Computed values

1. alpha-aluminum hydride, at 3 GPa: GW (G₀W₀@PBE) theoretical min. direct gap 5.020 eV; vs experiment: AlH3 (R-3c) at ambient pressure: optical gap = 3.72 eV (powder, UV-vis diffuse reflectance absorption edge)
2. VMoCSi (P3m1, no. 156): DFT-r2SCAN density of states within about 0.2 eV of the Fermi energy 0.701 states/eV per atom, ⟨vF⟩ 2.617 10⁵ m/s, orientationally averaged unscreened plasma frequency 3.721 eV, intraband plasma frequency ωp (E ∥ ab) 3.845 eV, Drude plasma energy ħω_p along the c axis 3.461 eV, orientationally averaged ρλ figure of merit 11.73 10⁻¹⁶ Ω m²
3. CaPd2As2 (calcium palladium arsenide) (I4/mmm, no. 139): DFT-PBEsol atomic volume 18.6 Å3/atom
4. wurtzite boron phosphide, at 2 GPa: DFT-PBEsol average electron effective mass 0.34 m0; vs experiment: BP (zincblende, F-43m) at ambient pressure: electron mass = 0.67 m_e (300 K)
5. TiMoN (titanium molybdenum nitride) (P3m1, no. 156): DFT-PBE formation enthalpy -0.83 eV per atom
6. In4Sb3As (P-43m, no. 215): PET-OMAD-S (machine-learned potential) Hill shear modulus 20.67 GPa, aggregate Young's modulus Y (VRH) 53.52 GPa, Γ-point frequency of the computational cell's topmost phonon branch 193.0 cm^-1, E_mix (ref. InAs and InSb, both F-43m) 11.65 meV/atom, Poisson's ratio (Voigt–Reuss–Hill average) 0.294, Vickers hardness HV from an empirical formula 3.122 GPa
7. TaW2 intermetallic (I4/mmm, no. 139): DFT-PBEsol electron-phonon resistivity at 300 K 3.6 μΩ cm
8. zincblende zinc sulfide (F-43m, no. 216): B3LYP theoretical min. direct gap 3.613 eV; vs experiment: band gap = 3.68 eV (zincblende, 300 K)
9. ε-dititanium nitride, uniaxially strained by +1.6% along [110]: DFT-r2SCAN density of states within about 0.2 eV of the Fermi energy 0.458 states/eV per atom, orientationally averaged unscreened plasma frequency 3.844 eV, orientationally averaged ρλ figure of merit 13.13 10⁻¹⁶ Ω m², E(ε) − E(0) 3.499 meV/atom, uniaxial tensile stress (negative in compression) 5.660 GPa
10. hexagonal palladium monotelluride: DFT-PBE density of states within about 0.2 eV of the Fermi energy 0.567 states/eV per atom
11. zincblende silicon carbide, +2% strain along the [110] axis, no transverse cell relaxation: rSCAN (remark: doubtful: the result may have an error that comes from the set-up or the analysis) average electron effective mass 0.30 m0; vs experiment: unstrained SiC (zincblende, F-43m): electron mass = 0.31 m_e
12. TaZrC2 (tantalum zirconium carbide) (P4/mmm, no. 123): DFT-PBEsol density ρ 10.48 g/cc, mean nearest-neighbour distance 2.268 Å, a 3.216 Å, lattice parameter c 4.536 Å, mean distance between the zirconium site and the 6 closest atoms 2.272 Å